| crystal | symmetry | system | theory | remark | result | experiment |
|---|---|---|---|---|---|---|
| ZrIrRhIn | I$\bar{4}$m2 | Co substituting for Ir ($\mathrm{Co_{Ir}}$), sublattice concentration 1/8 | r2SCAN | - | substitution energy 1.4 eV | - |
| Ca$_3$PtZn$_8$ | R$\bar{3}$m | Ag substituting for Zn ($\mathrm{Ag_{Zn}}$) (6-fold site), sublattice concentration 1/32 | HSE06 | - | substitution energy 0.0 eV | - |
| Co$_2$AgCu | R$\bar{3}$m | - | PET-OMat-S (machine-learned potential) | - | lowest optical phonon at the zone centre (negative if imaginary) 65.23 cm⁻¹ | - |
| Ir$_3$RhAl$_6$ | P3m1 | neutral vacant Al site ($\mathrm{Vac_{Al}}$) (site 1 of 6), 30-site supercell, all Δμ = 0 relative to the elemental phases | r2SCAN | - | defect formation energy 3.4 eV | - |
| LaIrIn2 | Cmcm | (010) surface, 5.1 Å film | r2SCAN | - | surface energy 1.0 J/m2 | - |
| GeS$_2$ | P4$_2$/nmc | Mg substituting for Ge ($\mathrm{Mg_{Ge}}$), sublattice concentration 1/8 | SevenNet-0+D3(BJ) (machine-learned potential) | - | substitution energy 0.5 eV | - |
| HgAsP | - | (11-20) film, thickness ≈ 9 Å, indices referred to the ordered cell, Bi substituted for the outermost P | r2SCAN | - | electron affinity 4.1 eV | - |
| SrTiVO$_5$ | C2/c | Rb substituting for Sr ($\mathrm{Rb_{Sr}}$), sublattice concentration 1/4 | PBEsol | - | density of states within about 0.4 eV of the Fermi level 0.376 states/eV per atom; spin polarisation near the Fermi level 44.51 %; net spin moment of the cell 2.894 μB; largest spin moment on one atom 0.469 μB | - |
| Ni$_8$Sb | I4/mmm | - | HSE06 | - | density of states within about 0.2 eV of the Fermi level 0.389 states/eV per atom; spin polarisation near the Fermi level -28.38 %; largest spin moment on one atom 0.699 μB | - |
| Y6Rh5Cu | Cmmm | - | HISS | - | density of states within about 0.4 eV of the Fermi level 0.424 states/eV per atom | - |
| YHBrI | P$\bar{3}$m1 | - | r2SCAN+D3(BJ) | doubtful: differences from other cells or methods may come from unequal k-meshes, smearings or other settings | hole mass (harmonic mean over directions) 1.047 m_e | - |
| Sc3Au2Cu | P4/mmm | (110) surface, 7.0 Å film | r2SCAN | - | density of states within about 0.2 eV of the Fermi level 0.805 states/eV per atom | - |
| SiSSe | P21/c | - | r2SCAN+D3(BJ) | - | volume 25 Å³/atom | - |
| Ba$_4$Al$_5$ | P6$_3$/mmc | La substituting for Ba ($\mathrm{La_{Ba}}$) (10-fold site), sublattice concentration 1/16 | PBEsol | - | substitution energy 0.1 eV | - |
| La$_2$YO$_3$ | P$\bar{3}$m1 | neutral vacant La site ($\mathrm{Vac_{La}}$), 24-atom supercell | PBEsol | - | density of states within about 0.4 eV of the Fermi level 0.366 states/eV per atom | - |
| HfPd$_2$Si$_2$(100) surface | I4/mmm | 3.9 Å thick layer | r2SCAN | - | work function 4.5 eV | - |
| ScNi$_2$Zn(110) surface | P4/mmm | 4.4 Å thick layer | r2SCAN | - | work function 4.0 eV | - |
| Sc$_2$S$_2$Te(010) surface | Immm | 7.6 Å thick layer | r2SCAN | - | ionization energy 5.6 eV | - |
| NaGaO$_2$ | I$\bar{4}$2d | - | MS1 | - | calculated smallest direct gap 3.271 eV | - |
| MnFeNi$_2$ | R3m | - | PBEsol | doubtful | energy of formation 0.0 eV/atom | - |
| RuCoNi$_6$Si$_8$ | Pm | - | r2SCAN | - | density of states within about 0.4 eV of the Fermi level 0.277 states/eV per atom | - |
| YSc$_2$GaN$_4$ | Pm | - | HSE06 | - | lattice constant a 4.828 Å; lattice constant b 3.586 Å; lattice constant c 6.404 Å | - |
| CrB$_4$ | Immm | P substituting for B ($\mathrm{P_{B}}$), sublattice concentration 1/24 | r2SCAN-L | - | density of states within about 0.4 eV of the Fermi level 0.159 states/eV per atom | - |
| α-ZrSi | Pnma | - | r2SCAN | - | lattice constant a 7.004 Å; lattice constant b 3.796 Å; lattice constant c 5.313 Å; density 5.609 g/cm³; mean distance to the nearest neighbour 2.601 Å; mean distance from Zr to its 7 nearest neighbours 2.789 Å | a = 6.968, b = 3.778, c = 5.291 Å (diffraction, on the paper's own axes), density 5.56 g/cm³ (B27 orthorhombic) |